DFT results

| formula | symmetry | system | method | remark | result | experiment |
|---|---|---|---|---|---|---|
| hexagonal AlGaLi | P63/mmc, #194 | - | PET-OMAD-S (machine-learned potential) | - | incompressibility 53 GPa | - |
| cubic ZnNaF3 | Pm-3m, #221 | - | PET-OMAD-S (machine-learned potential) | - | polycrystalline longitudinal elastic wave velocity v_l 5.702 km/s; shear sound speed (polycrystalline) 2.871 km/s; Debye temperature Θ_D from the average sound velocity 410.5 K | - |
| cubic CdCsBr3 | - | - | PBE | doubtful | hole effective mass m_h* harmonically averaged over directions 1.221 m0 | - |
| CsCl-type AlRu | - | (001) plane strained biaxially by +1.6% | PBEsol | - | lowest zone-center optical phonon frequency (negative if imaginary) 306.3 cm⁻¹; phonon resistivity ρ_ph perpendicular to c at T = 300 K 7.267 uOhm cm; phonon-limited resistivity along the c axis at 300 K 7.047 uOhm cm; λ_ep 0.380; mean free path l_e of conduction electrons at 300 K 8.345 nm | unstrained AlRu (Pm-3m): resistivity = 14.3 μΩ cm (polycrystal, 300 K, van der Pauw) |
| δ-Ni2Al3 | - | [0001] axis strained uniaxially by +3% | SevenNet-0 (machine-learned potential) | - | E(ε) − E(0) 6.293 meV atom⁻¹; tension-positive uniaxial stress 4.571 GPa | - |
| trigonal Zr2NbCN2 | P3m1, #156 | - | PBEsol | - | incompressibility 278 GPa | - |
| CaZn2As2 | P-3m1 | at 4 GPa | HSE06@PBE | - | calculated min. direct gap 1.367 eV | - |
| TiP-type ZrAs | P63/mmc | -1% biaxial strain in the (0001) plane | LDA | - | average DOS within approximately ±0.2 eV of the Fermi level 0.294 states/eV per atom; E(ε) − E(0) 2.316 meV atom⁻¹; average in-plane stress (tensile positive) -1.945 GPa | - |
| cubic BAs | - | [111] axis strained uniaxially by +3% | LDA | - | effective mass of electrons 0.31 m0 | - |
| Ca3SbCl3 | Pm-3m | - | PBEsol | - | incompressibility 35 GPa | - |
| cubic AuZn2Ge | F-43m, #216 | - | r²SCAN | - | calculated E_g 0.00 eV | - |
| tetragonal Au2Sc | I4/mmm, #139 | - | PBE | - | atomic volume 18.8 Å^3/atom | - |
| vacancy-ordered double perovskite SnRb2Cl6 | Fm-3m, #225 | - | GW (G0W0@PBE) | - | calculated min. direct gap 5.075 eV | optical gap = 4.42 eV (powder, diffuse reflectance) |
| rock-salt ZrC | - | - | r²SCAN | - | average DOS within approximately ±0.2 eV of the Fermi level 0.133 states/eV per atom; Drude plasma energy ħω_p averaged over directions 3.223 eV; ⟨ρλ⟩ (orientational average) 32.47 10⁻¹⁶ Ω m² | - |
| CdTe | - | (001) plane strained biaxially by +2.4% | PBE0 | - | calculated E_g 1.94 eV | unstrained CdTe (F-43m): band gap = 1.45 eV (bulk) |
| orthorhombic GaAlNAs | Pmm2, #25 | - | PBEsol | - | atomic volume 16.0 Å^3/atom | - |